Simulation summary

DFT (PBEsol) run on AlAu4Ti4Tl3 [P-43m, cubic] finished: bulk modulus = 117 GPa
SevenNet-l3i5 (machine-learned potential) run on AlCu12Li3 [Im-3m, cubic] finished: volume = 12.1 Å³/atom
HSE03+SOC run on CaCuSb [P63/mmc], (11-20) surface, 8.8 Å film finished: ionization energy = 4.13 eV
DFT (r2SCAN) run on Sr3Co2O4Cl2 [I4/mmm], (101) surface, 3.8 Å film finished: net moment = 0.55 μB/atom
DFT (PBEsol) run on AlCNb2 MAX phase [P6_3/mmc, hexagonal], ruthenium incorporated on the aluminum sublattice, 1 of 8 replaced finished: density of states within about 0.4 eV of the Fermi level = 0.444 states/eV per atom
HISS run on LuZn2 [Imma], (110) surface, 7.3 Å film finished: work function = 3.44 eV
DFT (r2SCAN) run on Ba4In3GaBi4 [P3m1] finished: mean electron mass = 0.45 m_e
hybrid DFT (HSE06) run on (100)-oriented Mg2Sr3Zn7 surface [C2/m, monoclinic], d_slab = 9.3 Å (remark: doubtful: it includes the strain energy of another functional's geometry) finished: surface energy = 0.66 J/m2
DFT (r2SCAN) run on YCoRuGe2 [I-4m2], (100) surface, 4.0 Å film (remark: doubtful) finished: net moment = 0.33 μB/atom
hybrid DFT (HSE06) run on Mg3TaPd4 [P4/mmm], (110) surface, 4.1 Å film finished: calculated band gap = 0.00 eV
PET-OMat-S (machine-learned potential) run on PtTi2Zr3 [Cmmm, orthorhombic] finished: volume = 19.6 Å³/atom
r2SCAN+D3(BJ) run on (11-20)-oriented MgOSc2 surface [R3m, rhombohedral], d_slab = 6.4 Å finished: density of states within about 0.2 eV of the Fermi level = 0.868 states/eV per atom
DFT (r2SCAN) run on Hg4SSe2Te [I-42m, tetragonal], neutral hydrogen interstitial defect, 32-atom supercell finished: largest shift of a host atom = 0.984 Å
DFT (r2SCAN) run on (100)-oriented AlCo8 surface [I4/mmm, tetragonal], d_slab = 11.1 Å finished: density of states within about 0.2 eV of the Fermi level = 0.744 states/eV per atom, spin polarisation near the Fermi level = -65.18 %, largest spin moment on one atom = 2.070 μB
DFT (PBEsol) run on In2Mg [C2/c, monoclinic] finished: density of states within about 0.4 eV of the Fermi level = 0.403 states/eV per atom
r2SCAN-L run on InSbS4 [P2/m], sheet, 3 layers finished: ionization energy = 6.42 eV
DFT (LDA) run on Al3BN2P2 [P3m1], neutral N vacancy (next to 1 B), 32-atom cell finished: density of states within about 0.4 eV of the Fermi level = 0.148 states/eV per atom
DFT (PBEsol) run on Al2CoHf, (001)-oriented film, ~13 Å thick, indexed on the ordered crystal's axes, outermost Al replaced by In finished: density of states within about 0.2 eV of the Fermi level = 0.485 states/eV per atom
EAM (force field) run on Au2Pd6Pt [C2/m, monoclinic] finished: volume = 15.2 Å³/atom
DFT (r2SCAN) run on CeNi2Si2 [I4/mmm], neutral Ce vacancy, 25-atom cell, from the pure elements finished: defect formation energy = 4.89 eV
mBEEF run on LiMgN [F-43m], neutral Li vacancy, 48-atom cell, from the pure elements finished: defect formation energy = 2.23 eV
SCAN run on kyanite (Al2O5Si), zinc incorporated on the aluminum sublattice (site 2 of 4), 1 of 8 replaced finished: net spin moment of the cell = 1 μB, largest spin moment on one atom = 0.332 μB
DFT (r2SCAN) run on AlIn3N7Sc3 [R3m, rhombohedral], hafnium incorporated on the scandium sublattice (site 1 of 3), 1 of 9 replaced (remark: doubtful) finished: substitution energy = 0.44 eV
DFT (r2SCAN) run on HfN2Zn [P3m1, trigonal], oxygen incorporated on the nitrogen sublattice (6-fold site), 1 of 18 replaced finished: calculated widest gap near the Fermi level = 2.387 eV, calculated gap between filled and empty levels = 0.000 eV
DFT (r2SCAN) run on GeIrTi [Pnma, orthorhombic], neutral antisite titanium on the germanium sublattice, 24-atom supercell finished: density of states within about 0.4 eV of the Fermi level = 0.616 states/eV per atom
DFT (PBEsol) run on Ga2Mn5Zn [I4/mmm, tetragonal] (remark: doubtful) finished: net moment = 0.81 μB/atom
hybrid DFT (HSE06) run on MgCdZn3Te5, (010) film, about 9 Å thick (on the ordered crystal's own axes), with O for the outermost Te finished: ionization energy = 5.75 eV
DSH run on chalcopyrite AgGaSe2, germanium incorporated on the selenium sublattice, with 6.25% germanium finished: calculated widest gap near the Fermi level = 1.128 eV, calculated gap between filled and empty levels = 1.128 eV; vs lab value: undoped AgGaSe2 (I-42d): band gap 1.83 eV
vdW-DF-C09 run on Sr3Ir4Sn4 [I-42m], neutral Sn-on-Ir antisite, 33-atom cell finished: density of states within about 0.4 eV of the Fermi level = 0.348 states/eV per atom
DFT (PBEsol) run on InPtV6 [Pm-3, cubic], neutral antisite platinum on the indium sublattice, 32-atom supercell finished: density of states within about 0.4 eV of the Fermi level = 1.225 states/eV per atom
DD-RSH-CAM run on Cs3HSe2O8 [C2/m], K substituting for Cs (9-fold site), 1 in 6 (remark: doubtful: the cells may differ in a second way, such as a distortion that only some of them made, so their differences needn't come from the stated change) finished: calculated widest gap near the Fermi level = 8.975 eV, calculated gap between filled and empty levels = 8.975 eV
DFT (PBEsol) run on CaMg8Pd4 [C2/m, monoclinic], zirconium incorporated on the calcium sublattice, 1 of 4 replaced finished: density of states within about 0.4 eV of the Fermi level = 0.466 states/eV per atom